Computed values

Formula	Symmetry	Theory	Remark	Elastic constant C33 [GPa]	Elastic constant C44 [GPa]	Elastic constant C66 [GPa]	experiment
K2Zn(CN)4	Fd-3m	HSE	-	25.5	4.1	4.1	-
fluorite ceria	-	GGA-PBEsol	-	358	59.2	59.2	C44 60 GPa (Brillouin scattering)
hexagonal close-packed thulium	-	r2SCANh	perhaps far from converged in the k-mesh	106	36.4	33.4	C33 81.5 GPa (ultrasonic velocities at room temperature), C44 28.2 GPa (ultrasonic velocities at room temperature)
helvite (Be3Mn4O12SSi3)	-	vdW-DF3-opt2	-	159	51.1	51.1	-
scheelite lithium lutetium fluoride	-	r2SCAN+D4	-	185	43.2	22.3	-
scheelite lithium gadolinium fluoride	-	BEEF-vdW	-	135	35.5	28.5	-
Eu (europium)	Im-3m, cubic	rVV10	-	23.5	20.7	20.7	-
aragonite-type strontium carbonate	-	PBE+D3	-	102	35.5	25.3	-